Simulation summary

In2GaAsBi2 [Imm2] / PET-MAD-S 1.6 (machine-learned potential) / cell volume per atom 32.6 Å^3/atom
GePtSTe [C2/m] / GGA-PBEsol / cell volume per atom 20.5 Å^3/atom
Cs₂P₂Si [Ibam] / r²SCAN / cell volume per atom 33.4 Å^3/atom [lab value: volume 32.66 Å³/atom (diffraction)]
HoCo3B2 [P6/mmm], +3% uniaxial strain along [11-20] / GGA-PBEsol / cell volume per atom 10.6 Å^3/atom [lab value: unstrained HoCo3B2 (P6/mmm): volume 10.99 Å³/atom (diffraction)]
KHg2AlS4 [I222], at 0.5 GPa / GGA-PBEsol / cell volume per atom 24.7 Å^3/atom
delafossite CuO₂Y [R-3m], (0001) biaxial strain, ε = +0.8% / GGA-PBEsol / cell volume per atom 15.2 Å^3/atom
SSeSi [P2/m] / DFT-LDA / cell volume per atom 19.1 Å^3/atom
Cd2ZnS3 [Cmc21] / Stillinger-Weber (force field) / cell volume per atom 23.0 Å^3/atom
AuBr₂I₂K₅ [Cm] / r²SCAN+rVV10 / cell volume per atom 38.2 Å^3/atom
Ag₂RhSc [I4/mmm] / r²SCAN-L / cell volume per atom 17.0 Å^3/atom
ordered Mg₀.₂Zn₀.₄Hg₀.₄Te [Imm2] / r²SCAN / cell volume per atom 32.3 Å^3/atom
Cs2CaI4 [I4/mmm], +0.8% biaxial strain in the (001) plane / r²SCAN / cell volume per atom 52.4 Å^3/atom